Calculated properties

LiCuAgTeS3I (space group P1, triclinic) was studied in SevenNet-0 (machine-learned potential), where its average volume per atom equals 24.9 Å³/atom. Within PBE+D3(BJ), GaAsP2 (space group Cm, monoclinic) is found to have an average volume per atom of 19.0 Å³/atom. Within PBE+D3(BJ), SnSSe (space group C2/m, monoclinic) is found to have an average volume per atom of 24.1 Å³/atom. Within DFT-PBE, orthorhombic Ag2SO4 is found to have an average volume per atom of 14.6 Å³/atom. In experiments on it, the volume is 13.40 Å³/atom (diffraction).